The (11-20) surface of BaPdInGa (space group R3m) (8.9 Å film) was studied in hybrid DFT (HSE06) (remark: doubtful), where its density of states within about 0.2 eV of the Fermi level equals 0.427 states/eV per atom.
Within DFT (r2SCAN), CdZn2STe2 (space group C222) is found to have a lattice constant a of 4.225 Å, a lattice constant b of 7.238 Å and a lattice constant c of 9.704 Å.
N incorporated on the O sublattice (site 3 of 6) in CsAuI4O12 (space group C2) (8.33% N-doped) was studied in DFT (PBEsol) (remark: doubtful), where its theoretical widest gap near the Fermi level equals 1.206 eV. Measurements on undoped CsAuI4O12 (C2) find a band gap of 2.6 eV.
Ba2SbSnP (100) (space group P21/m) (t_film = 22.1 Å) was studied in TM (remark: doubtful: it includes the strain energy of another functional's geometry), where its surface energy equals 0.34 J/m².
Within hybrid DFT (HSE06), OsRuRh8 (space group P2/m) is found to have a volume of 13.5 Å³ per atom.
Within HISS, Fe3Pt2Ni (110) (space group P4/mmm) (t_film = 3.7 Å) is found to have a work function of 4.69 eV.
Within SOGGA, V6CuAg3 (space group Amm2) (remark: doubtful: it includes the strain energy of another functional's geometry) is found to have an energy of mixing from V3Cu2 and V3Ag2 in the I4/mmm structure of 25.37 meV/atom.
The (110) surface of Ca2Pd2Au3 (space group C2/m) (12.0 Å film) was studied in hybrid DFT (HSE06), where its density of states within about 0.2 eV of the Fermi level equals 0.259 states/eV per atom.
A neutral Co-site vacancy (14-fold site) in Fe2Co3Pt (space group P-3m1) (pure-element reservoirs, 36-atom supercell) was studied in DFT (r2SCAN), where its defect formation energy equals 1.82 eV.
TiCo5Al4 (space group P4/mmm) was studied in DFT (r2SCAN) (remark: doubtful), where its energy of formation equals -0.52 eV per atom.
U3Fe2PtGa3 (space group P-6) was studied in SOGGA, where its net moment equals 0.27 μB per atom.
ordered GaP0.8Sb0.2 (space group Cm) was studied in DFT (r2SCAN), where its energy of formation equals -0.43 eV per atom.